Calculated properties

With r2SCAN meta-GGA, we obtain for Cd$_{6}$S$_{5}$Se [R3] a calculated largest spacing between adjacent energy levels near the Fermi level of 1.520 eV and a calculated HOMO-LUMO gap of 1.520 eV.
Calculations on indium substituting for lead in RbPb$_{2}$Br$_{5}$ [Fmmm] (1/8 substitution) with B3PW91 yield a calculated largest spacing between adjacent energy levels near the Fermi level of 1.664 eV, a calculated HOMO-LUMO gap of 1.552 eV, a total spin moment m$_{s}$ of the cell of 1 Bohr magnetons and a maximum atom-resolved spin moment of 0.403 Bohr magnetons. Experimentally, undoped RbPb2Br5 (tetragonal (NH4)Pb2Br5 type, I4/mcm) has an optical gap of 3.36 eV (powder, 300 K, diffuse reflectance UV-Vis).
With r2SCAN0, we obtain for scandium substituting for gallium in NaCl-type gallium nitride (1/16 substitution) a calculated largest spacing between adjacent energy levels near the Fermi level of 3.053 eV and a calculated HOMO-LUMO gap of 3.053 eV. Experiment gives undoped GaN (P63mc) a band gap of 3.4 eV (bulk).
With HSE06 hybrid DFT, we obtain for Al$_{3}$AsSb$_{2}$ [I$\bar{4}$m2] a calculated largest spacing between adjacent energy levels near the Fermi level of 1.669 eV and a calculated HOMO-LUMO gap of 1.669 eV.
Calculations on tungsten substituting for aluminum (4-fold site) in rhombohedral aluminum carbide (1/28 substitution) with DFT (PBEsol) yield a calculated largest spacing between adjacent energy levels near the Fermi level of 1.262 eV and a calculated HOMO-LUMO gap of 0.000 eV. Measurements on undoped Al4C3 (R-3m) find a band gap of 3.0 eV (approximate value).
With BLYP+D3, we obtain for a neutral Cs vacancy in CsRbLi2Se2 [P4mm] (48-atom cell) a calculated largest spacing between adjacent energy levels near the Fermi level of 2.510 eV and a calculated HOMO-LUMO gap of 0.000 eV.
With HISS, we obtain for calcium substituting for magnesium in Mg$_{4}$P$_{6}$N$_{12}$S [I$\bar{4}$3m] (1/8 substitution) a calculated largest spacing between adjacent energy levels near the Fermi level of 6.909 eV and a calculated HOMO-LUMO gap of 6.909 eV.
With optB88-vdW, we obtain for Ge$_{2}$Bi$_{2}$Te$_{5}$ [P1] a calculated largest spacing between adjacent energy levels near the Fermi level of 0.309 eV and a calculated HOMO-LUMO gap of 0.309 eV.
Calculations on sodium substituting for tantalum in wolframite-type gallium tantalate (1/8 substitution) with HSE06 hybrid DFT yield a calculated largest spacing between adjacent energy levels near the Fermi level of 2.668 eV, a calculated HOMO-LUMO gap of 0.090 eV, a total spin moment m$_{s}$ of the cell of 4 Bohr magnetons and a maximum atom-resolved spin moment of 0.800 Bohr magnetons. In the lab, undoped GaTaO4 (P2/c) shows a band gap of 4.61 eV (powder, diffuse reflectance).
Calculations on ordered GaAs$_{0.375}$Sb$_{0.625}$ [Amm2] with HSE06 hybrid DFT yield a calculated largest spacing between adjacent energy levels near the Fermi level of 0.691 eV and a calculated HOMO-LUMO gap of 0.691 eV.
With DFT (PBEsol), we obtain for hexagonal InGaO3 [P63/mmc] a calculated largest spacing between adjacent energy levels near the Fermi level of 1.490 eV and a calculated HOMO-LUMO gap of 1.490 eV. When InGaO3 (β-Ga2O3 type, C2/m) is measured, the band gap is 3.3 eV (approximate).
With M06-HF, we obtain for MgCd$_{2}$SeTe$_{2}$ [Imm2] a calculated largest spacing between adjacent energy levels near the Fermi level of 6.507 eV and a calculated HOMO-LUMO gap of 6.507 eV.
With HSE06 hybrid DFT, we obtain for nitrogen substituting for oxygen in palladium(II) oxychloride [I4$_{1}$/amd] (dopant: N, 12.5%) a calculated largest spacing between adjacent energy levels near the Fermi level of 1.638 eV, a calculated HOMO-LUMO gap of 0.828 eV, a total spin moment m$_{s}$ of the cell of 1 Bohr magnetons and a maximum atom-resolved spin moment of 0.189 Bohr magnetons.
Calculations on ordered Sn$_{0.2}$Ge$_{0.8}$S$_{0.4}$Te$_{0.6}$ [Cm] with HSE06 hybrid DFT yield a calculated largest spacing between adjacent energy levels near the Fermi level of 0.654 eV and a calculated HOMO-LUMO gap of 0.654 eV.
With mBEEF, we obtain for antimony substituting for bismuth (3-fold site) in Bi$_{2}$AsS$_{2}$ [C2/m] (dopant: Sb, 5%) a calculated largest spacing between adjacent energy levels near the Fermi level of 0.542 eV and a calculated HOMO-LUMO gap of 0.542 eV.
Calculations on nickel substituting for copper in chalcopyrite copper aluminum diselenide (dopant: Ni, 10%) with GW (G₀W₀@r2SCAN) yield a calculated largest spacing between adjacent energy levels near the Fermi level of 1.075 eV and a calculated HOMO-LUMO gap of 1.075 eV. In experiments on undoped CuAlSe2 (I-42d), the band gap is 2.6 eV.
With HSE06 hybrid DFT, we obtain for sodium substituting for gallium in gallium(II) sulfide [R$\bar{3}$m] (1/14 substitution) a calculated largest spacing between adjacent energy levels near the Fermi level of 1.645 eV and a calculated HOMO-LUMO gap of 1.645 eV. Experimentally, GaS (3-layer polytype, R-3m) has a band gap of 2.55 eV (film, room-temperature photoluminescence).
Calculations on a neutral gallium monovacancy (next to 1 In and 3 Te) in InGa$_{2}$TeSe$_{2}$ [P3m1] (periodic cell with 48 atoms) with HSE06+D3(BJ) yield a calculated largest spacing between adjacent energy levels near the Fermi level of 0.895 eV and a calculated HOMO-LUMO gap of 0.000 eV.
Calculations on a neutral oxygen monovacancy (6-fold site) in Na$_{4}$NpO$_{5}$ [I4/m] (periodic cell with 30 atoms) with DFT (PBEsol) yield a calculated largest spacing between adjacent energy levels near the Fermi level of 1.377 eV and a calculated HOMO-LUMO gap of 0.128 eV.
Calculations on oxygen substituting for nitrogen (site 4 of 4) in InGa$_{3}$Al$_{2}$N$_{6}$ [Pmm2] (dopant: O, 16.7%) with HSE06 hybrid DFT yield a calculated largest spacing between adjacent energy levels near the Fermi level of 1.377 eV and a calculated HOMO-LUMO gap of 0.000 eV.
With r2SCAN meta-GGA, we obtain for chromium substituting for manganese in sodium permanganate [P2$_{1}$/c] (1/4 substitution) (remark: doubtful) a calculated largest spacing between adjacent energy levels near the Fermi level of 1.123 eV.
With HSE06 hybrid DFT, we obtain for bromine substituting for oxygen (4-fold site) in strontium orthostannate [Cmce] (1/16 substitution) a calculated largest spacing between adjacent energy levels near the Fermi level of 3.107 eV and a calculated HOMO-LUMO gap of 0.000 eV. Experimentally, undoped Sr2SnO4 (Cmce) has an optical gap of 4.6 eV (roughly, at an unstated temperature, by optical absorption).
Calculations on β-indium monoselenide with HSE06 hybrid DFT yield a calculated largest spacing between adjacent energy levels near the Fermi level of 1.223 eV and a calculated HOMO-LUMO gap of 1.223 eV. As measured, InSe (P63/mmc) has a band gap of 1.34 eV (single crystal, 17 K, optical absorption edge).
Calculations on ordered Cd$_{0.5}$Zn$_{0.5}$S$_{0.25}$Se$_{0.75}$ [Amm2] with BEEF-vdW yield a calculated largest spacing between adjacent energy levels near the Fermi level of 0.916 eV and a calculated HOMO-LUMO gap of 0.916 eV.